beta-Y2NCl3 (C2/m): calculated and measured properties

Volume: calculated: DFT (PBEsol) 22.23 Å³/atom; DFT (LDA) 20.74 Å³/atom; PET-OMAD-S (machine-learned potential) 22.13 Å³/atom; MS1 24.13 Å³/atom; r²SCAN+D3(BJ)-ATM 22.34 Å³/atom; hybrid DFT (HSE06) 24.32 Å³/atom; SevenNet-l3i5+D3(BJ) (machine-learned potential) 22.16 Å³/atom; DFT (r2SCAN) 23 Å³/atom | measured: 21.86 Å³/atom (diffraction)